Q: What does r2SCAN0 give for the hafnium germanide Hf3Ge2 (P4/mbm, no. 127)?
A: The formation energy from the elements is -0.82 eV/atom.

Q: What does vdW-DF-cx give for C15b ZrNi5?
A: The formation energy from the elements is -0.34 eV/atom.
In the lab, it shows a formation enthalpy of -209.9 kJ/mol, or -0.3625 eV/atom (powder, calorimetry).

Q: What does OFR2 give for CsCl-type HoRh?
A: The formation energy from the elements is -0.89 eV/atom.
Measurements on HoRh (Pm-3m) find a formation enthalpy of -0.904 eV/atom (298 K, high temperature calorimetry).

Task: estimate the r2SCAN+rVV10, corrected for spin-orbit coupling result for zinc tungstate (P2/c, no. 13).
Answer: formation energy from the elements -2.17 eV/atom
In experiments on it, the formation enthalpy is -293 kcal/mol, or -2.12 eV/atom (298 K).

Q: What does revPBE give for tricobalt tetrasulfide (Fd-3m, no. 227)?
A: The formation energy from the elements is -0.35 eV/atom.
Experimentally, Co3S4 (Fd-3m) has a formation enthalpy of -359.2 kJ/mol (298 K).

Task: estimate the HSE06+D3 result for L21 Ru2VGe.
Answer: formation energy from the elements -0.75 eV/atom

Task: estimate the optB88-vdW result for tantalum pentachloride (C2/m, no. 12).
Answer: formation energy from the elements -1.60 eV/atom
In the lab, it shows a formation enthalpy of -859 kJ/mol (monoclinic, 298 K).

Task: estimate the vdW-DF2 result for alpha-BaZn2As2 (Pnma).
Answer: formation energy from the elements -0.71 eV/atom

Task: estimate the HSE06 result for Pb2V2O5(SeO3)2 (P-1, no. 2).
Answer: formation energy from the elements -1.56 eV/atom

Task: estimate the RPBE result for hafnium indium carbide MAX phase.
Answer: formation energy from the elements -0.67 eV/atom

Task: estimate the rev-vdW-DF2 result for α-lithium metaborate.
Answer: formation energy from the elements -2.50 eV/atom
As measured, it has a formation enthalpy of -1032.2 kJ/mol, or -2.6745 eV/atom (298.15 K).

Q: What does PBE+D3 give for caesium chromate (Pnma, no. 62)?
A: The formation energy from the elements is -2.09 eV/atom.
When it is measured, the formation enthalpy is -341.45 kcal/mol (298.15 K, solution calorimetry).

Q: What does SCAN give for orthorhombic cadmium orthostannate?
A: The formation energy from the elements is -1.52 eV/atom.

Q: What does HSE06 give for Cs2ZnGe3S8 (P21/c) (remark: it relaxed far from the starting structure)?
A: The formation energy from the elements is -0.83 eV/atom.

Q: What does HSE06 give for K3NaSn3Se8 (P4/nbm)?
A: The formation energy from the elements is -0.87 eV/atom.

Q: What does r2SCAN give for C15 ZrCo2 (Fd-3m)?
A: The formation energy from the elements is -0.21 eV/atom.
Measurements on ZrCo2 (Fd-3m) find a formation enthalpy of -107 kJ/mol, or -0.371 eV/atom (298 K, direct synthesis calorimetry).

Q: What does HSE06+D3 give for the cesium copper niobium selenide Cs2CuNbSe4 (Fddd, no. 70)?
A: The formation energy from the elements is -1.08 eV/atom.

Q: What does LAK give for the cesium antimonide Cs2Sb (Pnma, no. 62)?
A: The formation energy from the elements is -0.55 eV/atom.

Task: estimate the BEEF-vdW result for vacancy-ordered double perovskite rubidium hexabromotellurate (Fm-3m, no. 225).
Answer: formation energy from the elements -1.10 eV/atom

Task: estimate the HSE06, corrected for spin-orbit coupling result for FeB-type thorium monosilicide.
Answer: formation energy from the elements -0.83 eV/atom
When ThSi (Pnma) is measured, the formation enthalpy is -126 kJ/mol (298 K).

Task: estimate the r2SCAN+D4 result for strontium digermanide (P-3m1, no. 164).
Answer: formation energy from the elements -0.57 eV/atom

Task: estimate the PBE+D3 result for TmNi2B2C (I4/mmm).
Answer: formation energy from the elements -0.55 eV/atom

Q: What does PET-OMat (a learned potential that was trained on PBE), at its own relaxed structure and not DFT's give for rock-salt SnTe (Fm-3m)?
A: The formation energy from the elements is -0.30 eV/atom.
In experiments on it, the formation enthalpy is -60.7 kJ/mol (298 K).

Q: What does r2SCAN, corrected for spin-orbit coupling give for natrotantite (Na2Ta4O11)?
A: The formation energy from the elements is -2.99 eV/atom.